Computed values

As measured, unstrained SiO2 (stishovite, P42/mnm) has a = 4.179, c = 2.665 Å (298 K, X-ray diffraction) and a density of 4.28 g/cm³ (calculated from X-ray cell). When stishovite (silica) (-1.5% uniaxial strain along [100]) is calculated with PBEsol, the c-axis length is 2.689 Å, the mass per unit volume is 4.256 g cm⁻³, the mean nearest-neighbor separation is 1.768 Å, the shortest bond length from O to its first coordination sphere is 1.768 Å, the longest O–X distance (X = first-shell neighbor) is 1.805 Å and the mean transverse normal strain is 0.420 %.
We ran PBEsol on Co4GeSi3 [R3] (+3% biaxial strain in the (10-10) plane) and found that its c-axis length is 7.943 Å, its mass per unit volume is 7.206 g cm⁻³, its mean nearest-neighbor separation is 2.312 Å, its shortest bond length from Si to its first coordination sphere is 2.277 Å, its longest Si–X distance (X = first-shell neighbor) is 2.855 Å and its perpendicular strain ε_⊥ along the (10-10) normal is -2.114 %.
Experiment gives unstrained YCu4Al8 (CeMn4Al8 type, I4/mmm) a = 8.72, c = 5.16 Å. We ran PBE on YCu4Al8 [I4/mmm] (+2% biaxial strain in the (100) plane) and found that its c-axis length is 5.246 Å, its mass per unit volume is 4.529 g cm⁻³, its mean nearest-neighbor separation is 2.634 Å, its shortest bond length from Y to its first coordination sphere is 3.019 Å and its longest Y–X distance (X = first-shell neighbor) is 3.390 Å.
We ran PBEsol on AgInBi [Imm2, orthorhombic] (remark: doubtful) and found that its c-axis length is 10.58 Å.
We ran PBE on GaAlO₃ [R32, rhombohedral] (-1.2% biaxial strain in the (10-10) plane) and found that its c-axis length is 13.21 Å, its mass per unit volume is 5.180 g cm⁻³, its mean nearest-neighbor separation is 1.898 Å, its shortest bond length from Ga to its first coordination sphere is 1.921 Å, its longest Ga–X distance (X = first-shell neighbor) is 2.119 Å and its perpendicular strain ε_⊥ along the (10-10) normal is 0.877 %.
We ran PBEsol on Cd₃Mn₂Te₅ [R-3m, rhombohedral] (+2.25% uniaxial strain along [11-20]) (remark: not the ground state) and found that its c-axis length is 50.65 Å, its mass per unit volume is 7.071 g cm⁻³, its mean nearest-neighbor separation is 2.876 Å, its shortest bond length from Cd to its first coordination sphere is 2.921 Å, its longest Cd–X distance (X = first-shell neighbor) is 3.113 Å and its mean transverse normal strain is -0.632 %.
When PbSnO3 [P4mm] is calculated with rVV10 (remark: doubtful), the c-axis length is 4.208 Å.
We ran PBE on Ba₂SrTi₃O₉ [P3m1, trigonal] (+1.5% biaxial strain in the (001) plane) (remark: doubtful: the cells may differ in a second way, such as a distortion that only some of them made, so their differences needn't come from the stated change) and found that its c-axis length is 6.942 Å, its mass per unit volume is 5.341 g cm⁻³, its mean nearest-neighbor separation is 2.044 Å, its shortest bond length from Sr to its first coordination sphere is 2.671 Å, its longest Sr–X distance (X = first-shell neighbor) is 3.124 Å and its perpendicular strain ε_⊥ along the (001) normal is -1.022 %.
We ran r²SCAN on CdVO₃ [Cmmm, orthorhombic] (remark: doubtful: two programs disagree under PBEsol) and found that its c-axis length is 6.043 Å.
We ran PBE on Hf₂ZrTiO₈ [I-42m, tetragonal] (-0.8% uniaxial strain along [100]) and found that its c-axis length is 10.54 Å, its mass per unit volume is 7.752 g cm⁻³, its mean nearest-neighbor separation is 1.979 Å, its shortest bond length from Hf to its first coordination sphere is 2.042 Å, its longest Hf–X distance (X = first-shell neighbor) is 2.049 Å and its mean transverse normal strain is 0.365 %.
When Sr2ZrTiO6 [I4/m] (+1.5% biaxial strain in the (100) plane) is calculated with PBEsol, the c-axis length is 8.206 Å, the mass per unit volume is 5.241 g cm⁻³, the mean nearest-neighbor separation is 2.110 Å, the shortest bond length from Zr to its first coordination sphere is 2.081 Å, the longest Zr–X distance (X = first-shell neighbor) is 2.104 Å and the perpendicular strain ε_⊥ along the (100) normal is -1.098 %.
We ran rev-vdW-DF2 on NbMoS₃Se [P3m1, trigonal] (-2.4% biaxial strain in the (10-10) plane) and found that its c-axis length is 12.03 Å, its mass per unit volume is 5.479 g cm⁻³, its mean nearest-neighbor separation is 2.449 Å, its shortest bond length from Se to its first coordination sphere is 2.529 Å, its longest Se–X distance (X = first-shell neighbor) is 2.550 Å and its perpendicular strain ε_⊥ along the (10-10) normal is 0.857 %.
When cesium aluminum hydride [I-4m2, tetragonal] is calculated with PBE (remark: doubtful), the c-axis length is 4.594 Å.
When GaAl2Sb3 [P3m1] (+0.8% biaxial strain in the (10-10) plane) is calculated with PBEsol, the c-axis length is 10.73 Å, the mass per unit volume is 4.604 g cm⁻³, the mean nearest-neighbor separation is 2.665 Å, the shortest bond length from Sb to its first coordination sphere is 2.662 Å, the longest Sb–X distance (X = first-shell neighbor) is 2.686 Å and the perpendicular strain ε_⊥ along the (10-10) normal is -0.529 %.
When Ba₂PbSnO₆ [P4/mmm, tetragonal] (-0.75% uniaxial strain along [100]) is calculated with PBEsol, the c-axis length is 4.219 Å, the mass per unit volume is 7.761 g cm⁻³, the mean nearest-neighbor separation is 2.249 Å, the shortest bond length from O to its first coordination sphere is 2.050 Å, the longest O–X distance (X = first-shell neighbor) is 2.152 Å and the mean transverse normal strain is 0.187 %.
In the lab, unstrained Cu2ZnGeSe4 (I-4) shows a = 5.609, c = 11.043 Å (295 K, neutron powder Rietveld refinement). In the lab, unstrained Cu2ZnGeSe4 (tetragonal stannite, I-42m) shows a density of 5.5 g/cm³ (observed). We ran LDA on Cu2ZnGeSe4 [I-4] (-3% biaxial strain in the (100) plane) and found that its c-axis length is 10.62 Å, its mass per unit volume is 5.974 g cm⁻³, its mean nearest-neighbor separation is 2.342 Å, its shortest bond length from Ge to its first coordination sphere is 2.385 Å, its longest Ge–X distance (X = first-shell neighbor) is 2.385 Å and its perpendicular strain ε_⊥ along the (100) normal is 3.691 %.